Compound & Symmetry & Case & Method & Remark & Result & observed \\
\hline
Y₄In₄AlGaN₁₀ & P2/m & - & SevenNet-0+D3(BJ) (machine-learned potential) & - & bulk modulus B 163 GPa & - \\
AuBi2 & - & (111) film, about 8 Å thick, with Ag for the outermost Bi & PBE & - & mean density of states in a window of roughly ±0.2 eV centred on EF 0.462 states/eV per atom & - \\
TaWMo₂ (110) & Fm-3m & 4.5 Å film & r2SCAN+rVV10 & - & WF 4.57 eV & - \\
cubic zirconium carbide & - & - & PBE & - & mean density of states in a window of roughly ±0.4 eV centred on EF 0.165 states/eV per atom & - \\
Ir & - & (001) film, about 10 Å thick & PBE & - & WF 5.55 eV & - \\
SnGeTe₂ (110) & P4/mmm & 6.1 Å film & PBEsol & - & valence band maximum below the vacuum level 3.96 eV & - \\
NbWSe₄ & Cm & 2D slab, 1 layer & PBE+D3(BJ) & - & cleavage energy 0.64 J/m^2 & - \\
In₂Ga₂ScAlN₆ & P1 & - & B3LYP & - & calculated bandgap 3.63 eV & - \\
sinoite (disilicon dinitride oxide) & - & - & PET-OMat-S (machine-learned potential) & - & average volume per atom 12.2 Å³ per atom & volume = 11.76 Å³/atom (diffraction) \\
VMoS₂Te₂ & P-6m2 & - & PBE+D3(BJ) & - & unit-cell edge length a 3.310 angstrom; c 12.44 angstrom & - \\
GaSbSe₂Te & R3m & 2D slab, 1 layer & PBE+D3(BJ) & doubtful: the gap is so narrow that the bands may be crossed or inverted & calculated bandgap 0.11 eV & - \\
Rh₃Te₄ & C2/m & - & LAK & - & mean density of states in a window of roughly ±0.4 eV centred on EF 0.457 states/eV per atom & - \\